DFT results

Compound	Symmetry	System	Method	Result	expt.
silica (SiO2)	#230	under biaxial strain of +1.5% in the (111) plane	r2SCAN meta-GGA	computed VBM–CBM gap 6.36 eV	unstrained SiO2 (phase not stated): band gap 9.0 eV (300 K)
NaInCr2O8 (sodium indium chromium oxide)	#12	-	HSE06 hybrid DFT	computed VBM–CBM gap 3.83 eV	-
ordered Rb0.8Cs0.2I	#71	-	DFT (PBEsol)	bulk elastic modulus 11 GPa	-
rock-salt cesium chloride	#225	-	DFT (PBEsol)	average ε∞ 2.501; polarization-averaged long-wavelength refractive index 1.581; Δn (ne − no) 0.000	refractive index 1.534 (B1, at 589 nm, high-temperature form); CsCl (Pm-3m): electronic permittivity 2.6 (table mostly at 300 K)
hexagonal C40 titanium disilicide	-	-	r2SCAN meta-GGA	a-axis length 4.705 Å; lattice constant c 6.561 Å; crystallographic density Dx 4.120 g/cm^3; average nearest-neighbor distance 2.564 Å; smallest first-neighbour distance of silicon 2.553 Å; maximum first-shell bond length around silicon 2.759 Å	TiSi2 (Fddd): density 4 g/cm³ (300 K); TiSi2 (P6422): a = 4.69, c = 6.49 Å (film, Bragg-Brentano X-ray diffraction)
Cs2AgAuS2 (cesium silver gold sulfide)	#187	-	r2SCAN meta-GGA	V/N 29.4 Å³ per atom	-
Ba3CaTa4Ir4	I4mm	+1.6% uniaxial strain along [100]	r2SCAN meta-GGA	V/N 26.8 Å³ per atom	-
Sr2SnMg2Se5 (strontium tin magnesium selenide)	#107	-	HSE06 hybrid DFT	computed VBM–CBM gap 1.11 eV	-